First-principles data

## Al2CS (I-42d), Cl substituting for S, 1 in 10
r2SCAN results
lattice constant a: 5.026 Å
lattice constant c: 9.671 Å
mean distance from the doped site to its 4 nearest neighbours: 2.552 Å
change in volume per atom: 0.347 %

## hexagonal C2SiTi3 (P63/mmc), Zn at the Ti position (Zn_Ti) (6-fold site), 1 out of 24
r2SCAN results
lattice constant a: 3.075 Å
lattice constant c: 17.68 Å
mean distance from the doped site to its 6 nearest neighbours: 2.258 Å
change in volume per atom: 0.521 %

## monoclinic CSi8Sn (Cm)
r2SCAN results
energy of mixing from SnSi4 and CSi4 in the Imm2 structure: 72.49 meV/atom

## tau-Al3B6Co20
PBEsol results
lattice constant a: 10.33 Å

## InAl2P3 (P3m1), neutral Al vacancy (site 2 of 4), 48-atom cell
DSH results
remark: doubtful: the moment doesn't fit the electron count, so bands are partly filled on this k-mesh
theoretical widest gap near the Fermi level: 0.545 eV
theoretical gap between filled and empty levels: 0.000 eV
net spin moment of the cell: 2 μB
largest spin moment on one atom: 0.244 μB

## cubic AgBr6Fr2Mo (Fm-3m), Cs at the Fr position (Cs_Fr), 1 out of 8
PBEsol results
net spin moment of the cell: 12 μB
largest spin moment on one atom: 2.400 μB

## (010)-oriented monoclinic BiOsSe surface (P21/c), d_slab = 16.0 Å
TPSS results
electron affinity: 4.26 eV

## rhombohedral BrK (R3m)
HSE06 results
volume: 37.2 Å³/atom
expt.: BrK (Fm-3m): volume = 35.94 Å³/atom (diffraction)

## (010)-oriented orthorhombic Se3Sn2 surface (Pnma), d_slab = 8.0 Å
HSE03 results
remark: doubtful: the cells may differ in a second way, such as a distortion that only some of them made, so their differences needn't come from the stated change
theoretical band gap: 2.23 eV

## (010)-oriented orthorhombic AlHfRh surface (Pnma), d_slab = 8.5 Å
r2SCAN results
theoretical band gap: 0.00 eV

## GeSi3C3Sn (P3m1), neutral H interstitial, 48-atom cell, from the pure elements
r2SCAN results
remark: doubtful: the cells may differ in a second way, such as a distortion that only some of them made, so their differences needn't come from the stated change
formation energy: 0.57 eV

## tetragonal Fe2MnNSn (P4/mmm), Ga at the Sn position (Ga_Sn), 12.5% Ga-doped
vdW-DF results
remark: doubtful
density of states within about 0.4 eV of the Fermi level: 0.982 states/eV per atom
spin polarisation near the Fermi level: -18.83 %

## monoclinic As2AuCuK4 (C2/m), Hg at the Au position (Hg_Au), 1 out of 4
LDA results
theoretical widest gap near the Fermi level: 0.824 eV
theoretical gap between filled and empty levels: 0.000 eV

## tetragonal As2NbSi2Ti (P4mm), neutral Nb-on-Ti antisite (Nb_Ti), 24 atoms per supercell, pure elements as reference
HSE06 results
remark: doubtful: it includes the strain energy of another functional's geometry
formation energy: -0.09 eV

## triclinic Cs2H2Hg3I8O (P1)
r2SCAN results
lattice constant a: 7.556 Å
lattice constant b: 7.836 Å
lattice constant c: 11.69 Å

## wolframite-type NbO4Sc (P2/c), K at the Sc position (K_Sc), 1 out of 8
HSE06 results
theoretical widest gap near the Fermi level: 2.600 eV
theoretical gap between filled and empty levels: 2.600 eV
net spin moment of the cell: 2 μB
largest spin moment on one atom: 0.495 μB
expt.: undoped NbO4Sc (monoclinic wolframite-type, P2/c): band gap = 4.8 eV (powder, UV-vis diffuse reflectance)

## Ba6CaMg, thin (100)-oriented layer, approximately 10 Å in thickness, {110}-oriented in the parent tetragonal frame, lithium in place of the outermost calcium
PBEsol results
density of states within about 0.2 eV of the Fermi level: 1.619 states/eV per atom

## (110)-oriented cubic GaIrTiZn surface (F-43m), d_slab = 12.9 Å
HSE06 results
remark: doubtful
work function: 4.59 eV

## NiAs-type AlP, Se at the P position (Se_P), 1 out of 18
r2SCAN results
remark: doubtful
substitution energy: -0.82 eV

## orthorhombic Ga2HfZn2 (Cmcm)
r2SCAN+rVV10+SOC results
density of states within about 0.2 eV of the Fermi level: 0.300 states/eV per atom

## (010)-oriented monoclinic BaCs2I4 surface (C2/m), d_slab = 10.1 Å
LDA results
theoretical smallest direct gap: 3.257 eV

## RbK2BiI6 (R3)
DD-r2SCANH results
theoretical widest gap near the Fermi level: 5.022 eV
theoretical gap between filled and empty levels: 5.022 eV

## Sr3Al2Sn4 (C2/m), (010) surface, 9.1 Å film
r2SCAN results
surface energy: 0.75 J/m2

## ZrNb2C2 (Immm), (100) surface, 4.8 Å film
r2SCAN+SOC results
theoretical band gap: 0.00 eV